- KLiTe in P4/nmm, uniaxial strain ∥ [001]: +1%: HSE06 calculated E_gap 3.22 eV
- InGaP2 in P3m1: PBEsol on HSE06 bands + SOC directionally averaged electron mobility at 300 K 1950 cm² V⁻¹ s⁻¹, μe,ab (300 K) 2171 cm² V⁻¹ s⁻¹, electron mobility parallel to c at 300 K 1508 cm² V⁻¹ s⁻¹, electron mobility along the stress direction at 300 K 1508 cm² V⁻¹ s⁻¹, average electron mobility perpendicular to the stress at 300 K 2171 cm² V⁻¹ s⁻¹, μh (300 K, directional average) 175.9 cm² V⁻¹ s⁻¹ [lab value: Ga0.5In0.5P (alloy, F-43m): electron mobility 3000 cm²/(V s) (2e+15 carriers per cm³, 300 K, undoped, n-type), electron mobility 3000 cm²/(V s) (2e+15 carriers per cm³, 300 K, n-type, undoped), hole mobility 40 cm²/(V s) (1e+18 carriers per cm³, 300 K, p-type, Zn-doped)]
- Hf₄CN₂ in I4/mmm: GGA-PBEsol E_form -1.39 eV/atom
- KAs4O6I in P6/mmm: HSE06@PBE calculated E_gap 3.51 eV
- A15 V3Au in Pm-3n: GGA-PBEsol mean density of states in a window of roughly ±0.2 eV centred on EF 1.753 states/eV per atom
- scheelite SrWO4 in I41/a: GGA-PBEsol theoretical density 6.407 g/cm^3, average nearest-neighbor distance 1.925 Å, cell parameter a 5.418 Å, cell parameter along the c axis 11.85 Å, Sr–neighbour distance averaged over the 8 closest atoms 2.577 Å [lab value: density 6.35 g/cm³ (scheelite, calculated from X-ray cell), a = 5.408, c = 11.932 Å (scheelite)]
- zinc-blende SnGe, +3% biaxial strain parallel to (001): WC mean atomic volume 29.4 Å³/atom
- TiZn₃ in Fm-3m: GGA-PBE mean density of states in a window of roughly ±0.2 eV centred on EF 0.470 states/eV per atom, average Fermi velocity 3.575 10⁵ m/s
- antifluorite Li₂Te in Fm-3m: vdW-DF mean atomic volume 24.6 Å³/atom [lab value: volume 22.93 Å³/atom (diffraction)]
- L12 Zr₃Al: r²SCAN mean atomic volume 20.9 Å³/atom [lab value: volume 21.18 Å³/atom (diffraction)]
- AlZrC₂ in R-3m: GGA-PBEsol θD from elastic constants 597.8 K
- cubic ZrN: GGA-PBEsol (remark: doubtful) λep 0.691 [lab value: electron–phonon coupling constant 0.627 (by McMillan's formula from the critical temperature)]
- gamma TiAl, +1.5% biaxial strain parallel to (001): r²SCAN (remark: doubtful) strain-induced change in total energy 4.239 meV atom⁻¹
- B1 NaBr, -1.5% biaxial strain parallel to (110): SCAN mean atomic volume 25.5 Å³/atom [lab value: unstrained NaBr (Fm-3m): volume 26.65 Å³/atom (305 K, diffraction)]
- cubic Li₃Bi in Fm-3m: GGA-PBEsol highest zone-center phonon frequency of the computed cell 320.9 cm^-1
- Mo3Ru2Al in P4/mmm: GGA-PBEsol lowest Γ-point phonon frequency excluding acoustic modes (imaginary reported as negative) 92.78 cm^-1